DFT results

When SrCa2Cu9 (R-3m, rhombohedral) (-2% biaxial strain in the (0001) plane) is calculated with PET-OMat-S (machine-learned potential), the cell volume per atom is 16 A^3/atom.
Experiment gives AuY (Pm-3m) a volume of 22.54 Å³/atom (diffraction). We ran r2SCAN on B2 AuY and found that its cell volume per atom is 23 A^3/atom.
We ran vdW-DF2 on La3BiSe2 (P-3m1, trigonal) (at 1.5 GPa) and found that its cell volume per atom is 33 A^3/atom.
Experimentally, unstrained Mg2V2O7 (P-1) has a volume of 12.13 Å³/atom (diffraction). We ran HSE06 on Mg2V2O7 (P-1) (+3% biaxial strain in the (001) plane) and found that its cell volume per atom is 13 A^3/atom.
In the lab, GeO2 (P42/mnm) shows a volume of 9.20 Å³/atom (diffraction). We ran r2SCAN on GeO2 (C2/m) and found that its cell volume per atom is 10 A^3/atom.
We ran GFN1-xTB (tight binding) on WSeS (C2/m) (remark: doubtful: it relaxed to a cell whose proportions differ from the given one's by over 8%) and found that its cell volume per atom is 18 A^3/atom.
When Pd5Au (C2/m, monoclinic) is calculated with PET-OMat-S (machine-learned potential), the cell volume per atom is 16 A^3/atom.
We ran r2SCAN on ordered Cd0.75Hg0.25S (Amm2, orthorhombic) and found that its cell volume per atom is 27 A^3/atom.
We ran r2SCAN on Mg3La3RuPd2 (P-62m, hexagonal) and found that its cell volume per atom is 24 A^3/atom.
When Cu3AsS3Se (Cm, monoclinic) (-0.75% biaxial strain in the (010) plane) is calculated with r2SCAN, the cell volume per atom is 19 A^3/atom.
When PdNb2S6 (C2/m, monoclinic) (at 2 GPa) is calculated with rVV10, the cell volume per atom is 19 A^3/atom.
As measured, unstrained Bi (R-3m) has a volume of 35.39 Å³/atom (diffraction). We ran HSE06 on Bi-IV (Cmce, orthorhombic) (+3% uniaxial strain along [001]) and found that its cell volume per atom is 32 A^3/atom.